Calculations on Ag3AsSe4 (P-43m) with PET-MAD-S 1.6 (machine-learned potential) yield a longitudinal speed of sound in a polycrystal of 3.341 km/s, a transverse speed of sound in a polycrystal of 1.418 km/s and an elastic Debye temperature of 160.6 K.

Calculations on the V-Cd compound VCd3 (Pm-3m) with MACE-MPA-0 (machine-learned potential) yield a longitudinal speed of sound in a polycrystal of 3.401 km/s, a transverse speed of sound in a polycrystal of 1.722 km/s and an elastic Debye temperature of 212.5 K.

Calculations on LaFe7O12 (Im-3) with MACE-MPA-0 (machine-learned potential) yield a longitudinal speed of sound in a polycrystal of 6.559 km/s, a transverse speed of sound in a polycrystal of 3.196 km/s and an elastic Debye temperature of 481.4 K.

With PET-MAD-S 1.6 (machine-learned potential), we obtain for tantalum titanium carbide (TaTi3C4) (Pm-3m) a longitudinal speed of sound in a polycrystal of 8.077 km/s, a transverse speed of sound in a polycrystal of 4.888 km/s and an elastic Debye temperature of 735.2 K.

Calculations on lithium barium tantalum oxide (LiBa4Ta3O12) (Im-3m) with SevenNet-0 (machine-learned potential) yield a longitudinal speed of sound in a polycrystal of 5.570 km/s, a transverse speed of sound in a polycrystal of 3.235 km/s and an elastic Debye temperature of 439.9 K.

With r2SCAN meta-GGA, we obtain for the Co-Bi compound Co3Bi (I4/mmm) a longitudinal speed of sound in a polycrystal of 3.762 km/s, a transverse speed of sound in a polycrystal of 1.588 km/s and an elastic Debye temperature of 220.5 K.

Calculations on B2 iron rhodium with PET-OMat-S (machine-learned potential) yield a longitudinal speed of sound in a polycrystal of 5.118 km/s, a transverse speed of sound in a polycrystal of 2.258 km/s and an elastic Debye temperature of 318.4 K.

Calculations on LuNi2 Laves phase (Fd-3m) with MACE-MPA-0 (machine-learned potential) yield a longitudinal speed of sound in a polycrystal of 4.084 km/s, a transverse speed of sound in a polycrystal of 2.129 km/s and an elastic Debye temperature of 288.9 K. In experiments on LuNi2 (F-43m), the Debye temperature is 278 K (polycrystal, calorimetric, Cp/T against T² below 4 K).

With r2SCAN meta-GGA, we obtain for AlB2-type chromium diboride (P6/mmm) a longitudinal speed of sound in a polycrystal of 9.878 km/s, a transverse speed of sound in a polycrystal of 6.148 km/s and an elastic Debye temperature of 1015 K. In the lab, it shows a Debye temperature of 545 K (calorimetric, low-temperature specific heat).

With PET-OMat-S (machine-learned potential), we obtain for the Ti-Fe-Zn compound TiFe4Zn (F-43m) a longitudinal speed of sound in a polycrystal of 5.958 km/s, a transverse speed of sound in a polycrystal of 3.478 km/s and an elastic Debye temperature of 495.6 K.

With MACE-MPA-0 (machine-learned potential), we obtain for TlYbBr3 (Pm-3m) a longitudinal speed of sound in a polycrystal of 2.436 km/s, a transverse speed of sound in a polycrystal of 1.294 km/s and an elastic Debye temperature of 129.6 K.

With SevenNet-l3i5 (machine-learned potential), we obtain for ordered Hf0.5Zr0.5Ni2 (F-43m) a longitudinal speed of sound in a polycrystal of 4.963 km/s, a transverse speed of sound in a polycrystal of 2.277 km/s and an elastic Debye temperature of 317.5 K.

With PET-OMAD-S (machine-learned potential), we obtain for the Ba-Sr-Ag-Bi compound BaSrAgBi (F-43m) a longitudinal speed of sound in a polycrystal of 2.853 km/s, a transverse speed of sound in a polycrystal of 1.609 km/s and an elastic Debye temperature of 165.3 K.

Calculations on the Ba-Sr-Hg-Sn compound BaSrHgSn (F-43m) with PET-OMAD-S (machine-learned potential) yield a longitudinal speed of sound in a polycrystal of 2.878 km/s, a transverse speed of sound in a polycrystal of 1.701 km/s and an elastic Debye temperature of 174.1 K.

With MACE-MPA-0 (machine-learned potential), we obtain for MgCoIrSn (F-43m) (on the lattice of MgRuIrSn) a longitudinal speed of sound in a polycrystal of 4.096 km/s, a transverse speed of sound in a polycrystal of 2.099 km/s and an elastic Debye temperature of 278.1 K.

Calculations on the Nb-In compound Nb15In (Pm-3m) with PET-OMat-S (machine-learned potential) yield a longitudinal speed of sound in a polycrystal of 4.678 km/s, a transverse speed of sound in a polycrystal of 1.500 km/s and an elastic Debye temperature of 192.1 K.

With PET-OMAD-S (machine-learned potential), we obtain for Y4Ir7Pb6 (Im-3m) (on the lattice of Y4Ir7Ge6) a longitudinal speed of sound in a polycrystal of 5.316 km/s, a transverse speed of sound in a polycrystal of 2.682 km/s and an elastic Debye temperature of 349.5 K.

With r2SCAN meta-GGA, we obtain for the Co-Ag-Al compound Co3AgAl4 (Im-3m) (remark: doubtful) a longitudinal speed of sound in a polycrystal of 6.498 km/s, a transverse speed of sound in a polycrystal of 3.754 km/s and an elastic Debye temperature of 532.8 K.

Calculations on BaTiSe3 (barium titanium selenide) (Pm-3m) with HISS yield a longitudinal speed of sound in a polycrystal of 4.642 km/s, a transverse speed of sound in a polycrystal of 2.532 km/s and an elastic Debye temperature of 286.5 K.

With EAM (force field), we obtain for the Ta-Pd compound Ta3Pd (Pm-3n) a longitudinal speed of sound in a polycrystal of 4.064 km/s, a transverse speed of sound in a polycrystal of 1.813 km/s and an elastic Debye temperature of 230.9 K.

Calculations on the Fe-Ru compound FeRu3 (I4/mmm) with r2SCAN meta-GGA (remark: not the ground state) yield a longitudinal speed of sound in a polycrystal of 6.186 km/s, a transverse speed of sound in a polycrystal of 3.320 km/s and an elastic Debye temperature of 466.9 K.

With MACE-MPA-0 (machine-learned potential), we obtain for ScPtAuAl (F-43m) a longitudinal speed of sound in a polycrystal of 3.629 km/s, a transverse speed of sound in a polycrystal of 1.086 km/s and an elastic Debye temperature of 143.3 K.

Calculations on the Mg-La-Fe compound MgLa3Fe (Pm-3m) with MACE-MPA-0 (machine-learned potential) yield a longitudinal speed of sound in a polycrystal of 3.518 km/s, a transverse speed of sound in a polycrystal of 1.753 km/s and an elastic Debye temperature of 186.2 K.

Calculations on rubidium palladium hydride (Rb2PdH6) (Fm-3m) with PET-MAD-S 1.6 (machine-learned potential) yield a longitudinal speed of sound in a polycrystal of 2.406 km/s, a transverse speed of sound in a polycrystal of 0.950 km/s and an elastic Debye temperature of 124.8 K.